First-principles data

1. AgAu₂Sb₂ (I4/mmm): r2SCAN+SOC (remark: doubtful: it includes the strain energy of another functional's geometry) energy of formation 0.23 eV/atom
2. WMoN₂ (Pmm2): AM05 energy of formation -0.53 eV/atom
3. BaCaHf₂O₆ (P4/mmm): r²SCAN mean electron mass 0.50 m_e
4. Ba₂SnRuO₆ (P4/mmm): PBE density 6.964 g/cm³, mean distance to the nearest neighbour 2.217 Å, lattice constant a 5.859 Å, lattice constant c 4.102 Å, mean distance from the Ru site to its 6 nearest neighbours 2.042 Å
5. 6H-SiC (P63mc), started as P63mc (form 2): r²SCAN (remark: doubtful: it includes the strain energy of another functional's geometry) energy relative to the P63mc (form 1) structure -0.29 meV/atom
6. YTaO₄ (P4̄m2), at 6 gigapascals: r2SCAN+SOC volume 11.1 Å³/atom; vs measured: YTaO4 (P2/c) at ambient pressure: volume = 12.21 Å³/atom (diffraction)
7. ZrGeSi (F222), keeping the TiGeSi lattice: PBEsol density of states within about 0.2 eV of the Fermi level 0.302 states/eV per atom
8. WVSe2Te2 (P-6m2), spins ferromagnetic: LDA+U volume 21.5 Å³/atom
9. MoAl₂ (P4/mmm), +0.75% (001) biaxial strain: r²SCAN volume 19.2 Å³/atom
10. ZnCr₂O₂Se₂ (Cm), AFM, alternating (010) planes: PBE0 (remark: doubtful: the step to a band edge, which was taken from another method's bands, may not hold here) theoretical smallest direct gap 2.340 eV
11. AlGaO₃ (Cm): PBEsol volume 13.8 Å³/atom
12. AlB2N3 (Imm2), +1.5% shear strain between [010] and [001]: PBE (remark: without LO-TO splitting) top optical phonon 937 cm-1
13. In6As3SbP2 (P31m), -3% uniaxial strain along [0001]: PBE+D3 (remark: doubtful: the gap is so narrow that the bands may be crossed or inverted) theoretical smallest direct gap 0.042 eV
14. Pt: PBEsol bulk modulus 285 GPa; vs measured: bulk modulus = 278.3 GPa (298 K, isothermal)
15. W₂Mo₂SeS₇ (Cm), +3% (100) biaxial strain: GFN1-xTB (tight binding) theoretical smallest direct gap 0.666 eV
16. AlCl₃ (C2/m): GW (G₀W₀@PBE) theoretical smallest direct gap 7.968 eV